Computed values

In experiments on CrCl3 (R-3), the optical gap is 1.76 eV (single crystal, low-temperature absorbance). When rhombohedral CrCl3 in R-3 is calculated with rVV10, the calculated band gap E_g is 1.70 eV.
We ran DFT-PBEsol on CdCu2Se4Si in I-4, no. 82 (+1.2% biaxial strain in the (001) plane) and found that its electron effective mass m* is 0.06 m_e.
Experimentally, unstrained WO3 (P21/c) has a volume of 13.24 Å³/atom (diffraction). When tungstia in Pm-3m, no. 221 (+3% biaxial strain in the (001) plane) is calculated with DFT-PBEsol, the volume is 14.6 A^3/atom.
We ran DFT-PBEsol on CNTi2 in R-3m, no. 166 (+3% biaxial strain in the (0001) plane, other dimensions held) and found that its DOS within ~0.2 eV of E_F is 0.339 states/eV per atom, its mean Fermi velocity ⟨v_F⟩ is 5.783 10⁵ m/s, its ΔE vs. the undeformed cell is 34.89 meV/atom and its ⟨σ_∥⟩ (tension positive) is 18.48 GPa.
We ran PW91 on Ag2NiSn in Pm and found that its wavenumber of the lowest-lying optical phonon at the Brillouin zone centre (negative if imaginary) is 47.34 cm-1.
We ran PET-OMat-S (machine-learned potential) on BaHfO6SnSr in F-43m, no. 216 and found that its volume is 14.4 A^3/atom.
We ran DFT (LDA) on CdAlS2F in P4/mmm and found that its calculated band gap E_g is 0.00 eV.
We ran optB86b-vdW on LaRu3Si2 in P6/mmm, no. 191 (+4.5% biaxial strain in the (0001) plane) and found that its DOS within ~0.2 eV of E_F is 0.526 states/eV per atom, its ΔE vs. the undeformed cell is 11.76 meV/atom and its ⟨σ_∥⟩ (tension positive) is 0.979 GPa.
When ScGaAl2O6 in R3 (+2.4% biaxial strain in the (10-10) plane) is calculated with DFT (LDA), the electron effective mass m* is 0.44 m_e.
We ran DFT-PBE on Ni2Pd in Immm, no. 71 and found that its DOS within ~0.2 eV of E_F is 1.573 states/eV per atom, its mean Fermi velocity ⟨v_F⟩ is 2.525 10⁵ m/s, its spin polarization around the Fermi energy is -80.74 % and its maximum spin magnetic moment on a single atom is 0.752 μB.
When Ti3S2Se2Te2 in C2/m is calculated with DFT (LDA), the E_form is -1.20 eV atom⁻¹.
We ran DFT-PBEsol on AuFePd6 in P4/mmm, no. 123 (+1.5% biaxial strain in the (110) plane, other dimensions held) and found that its DOS within ~0.2 eV of E_F is 1.028 states/eV per atom, its spin polarization around the Fermi energy is -28.58 % and its maximum spin magnetic moment on a single atom is 3.385 μB.
We ran DFT (LDA) on PbSnSTe in C2/m (-0.5% uniaxial strain along [010]) and found that its volume is 27.2 A^3/atom.
When NbS4Ti in P-6m2, no. 187 (+2.25% shear strain between [11-20] and [1-100]) is calculated with DFT (LDA), the DOS within ~0.2 eV of E_F is 0.537 states/eV per atom, the ΔE vs. the undeformed cell is 1.773 meV/atom and the shear stress component is 1.387 GPa.
When Rb2AgSbCl6 in Fm-3m is calculated with DFT (LDA), the electron effective mass m* is 0.35 m_e.
We ran DFT-PBE on CrN2Ti in P3m1, no. 156 (-1.5% uniaxial strain along [0001]) and found that its magnetic moment per atom is 0.54 μB/atom.
When NiRb2Te2 in Immm, no. 71 (+1% uniaxial strain along [010]) is calculated with AM05, the calculated E_g (direct) is 0.424 eV.
When Ga4LaPt4Y in P4mm, no. 99 (-1% biaxial strain in the (001) plane) is calculated with DFT (r2SCAN), the ΔE vs. the undeformed cell is 0.904 meV/atom and the ⟨σ_∥⟩ (tension positive) is -0.986 GPa.
When GaGeScSe4 in I-4m2, no. 119 is calculated with PET-OMat-S (machine-learned potential), the volume is 23.3 A^3/atom.
We ran PBE0 on HfO8SiZr2 in Cmm2, no. 35 and found that its calculated E_g (direct) is 4.908 eV.
When high quartz (silicon(IV) oxide) (-1% biaxial strain in the (0001) plane) is calculated with DFT-PBEsol, the ΔE vs. the undeformed cell is 1.376 meV/atom and the ⟨σ_∥⟩ (tension positive) is -1.399 GPa.
When Al8Te4Se3S in P3m1 (-1.2% biaxial strain in the (0001) plane) is calculated with DFT (LDA), the calculated band gap E_g is 0.95 eV.
When ordered ZnS0.5Se0.5 in P-4m2, no. 115 is calculated with SevenNet-l3i5 (machine-learned potential), the E_form is -0.76 eV atom⁻¹.
Measurements on unstrained CuAlTe2 (I-42d) find a band gap of 2.06 eV. When copper aluminium ditelluride in P3m1, no. 156 (-1% biaxial strain in the (0001) plane) is calculated with rSCAN, the calculated band gap E_g is 0.00 eV.
When Sn2AsBr in Pmn21 (+2% biaxial strain in the (010) plane) is calculated with DFT (LDA), the electron effective mass m* is 0.23 m_e.
When AlGa2In3P6 in P3m1, no. 156 is calculated with PET-OMat-S+D3(BJ) (machine-learned potential), the Hill-averaged shear modulus G_H is 36.80 GPa, the Hill-averaged Young's modulus is 94.30 GPa, the elastic constant C11 is 121.8 GPa, the elastic constant C12 is 50.92 GPa, the elastic constant C13 is 37.20 GPa and the elastic constant C33 is 153.3 GPa.
We ran PET-OMAD-S (machine-learned potential) on ZrTiGe2 in P-6m2 (started as P-6m2) and found that its volume is 18.4 A^3/atom.
When ordered Cd0.25Zn0.75Te in P3m1, no. 156 is calculated with DFT-PBEsol, the directional harmonic mean hole mass ⟨1/m_h*⟩⁻¹ is 0.200 m_e.
When SnSiO4 in Cmmm (-0.8% uniaxial strain along [100]) is calculated with rigid-ion Morse (force field), the volume is 10.1 A^3/atom.
When Pb2ZrTiO6 in P4/mmm (started as P4/mmm) is calculated with DFT-PBE, the wavenumber of the lowest-lying optical phonon at the Brillouin zone centre (negative if imaginary) is -274.3 cm-1.
As measured, YAlO3 (P63/mmc) at ambient pressure has a volume of 12.34 Å³/atom (diffraction). We ran DFT (r2SCAN) on cubic perovskite yttrium monoaluminate in Pm-3m, no. 221 (at 2.5 GPa) and found that its volume is 9.9 A^3/atom.
As measured, CaS (Fm-3m) at ambient pressure has a smallest direct gap of 5.3 eV. We ran hybrid DFT (HSE06) on rock-salt calcium monosulfide in Fm-3m, no. 225 (at 1.5 GPa) and found that its calculated E_g (direct) is 4.497 eV.